1. hexagonal Nb2Ca4O9 in No. 176: MN15-L calculated smallest valence-to-conduction band gap at the same k-point 4.787 eV
2. fluorite calcium difluoride, uniaxial [110] strain of +1.5%, laterally clamped: CAM-B3LYP calculated smallest valence-to-conduction band gap at the same k-point 12.76 eV; vs measured: unstrained CaF2 (Fm-3m): smallest direct gap 12.1 eV (far-UV reflectance)
3. cubic Zn3PbS4 in No. 215, constrained to the HgZn3S4 lattice: DD-r2SCANH calculated smallest valence-to-conduction band gap at the same k-point 2.725 eV
4. orthorhombic barium dioxide (BaO2) in No. 63, uniaxial [010] strain of -2.4%: hybrid DFT (HSE06) calculated smallest valence-to-conduction band gap at the same k-point 4.456 eV
5. trigonal MgRbSbI6 in No. 149, P = 2 GPa: hybrid DFT (HSE06) calculated smallest valence-to-conduction band gap at the same k-point 2.954 eV
6. Mg2AlNO2 in Cmc21: MS1 calculated smallest valence-to-conduction band gap at the same k-point 3.490 eV
7. triclinic SbI3Br2Cl6 in No. 2, P = 4.5 GPa: DD-RSH-CAM calculated smallest valence-to-conduction band gap at the same k-point 2.366 eV
8. orthorhombic sodium nitrite (NaNO2) in No. 44, P = 2.5 GPa: HSE06@PBE calculated smallest valence-to-conduction band gap at the same k-point 4.494 eV; vs measured: NaNO2 (Imm2) at ambient pressure: optical gap 3.14 eV (293.15 K, optical absorption edge)
9. monoclinic ordered AuScSe0.5S1.5 in No. 8: DD-PBE0 calculated smallest valence-to-conduction band gap at the same k-point 2.393 eV
10. rhombohedral Al2Ga2Sc3N7 in No. 166, constrained to the Sc3In2Al2N7 lattice: TASK calculated smallest valence-to-conduction band gap at the same k-point 1.965 eV
11. BeZnTe2 in R3m: hybrid DFT (HSE06) calculated smallest valence-to-conduction band gap at the same k-point 2.985 eV
12. Li2RhO2F in P-3m1: SCAN+rVV10 calculated smallest valence-to-conduction band gap at the same k-point 2.397 eV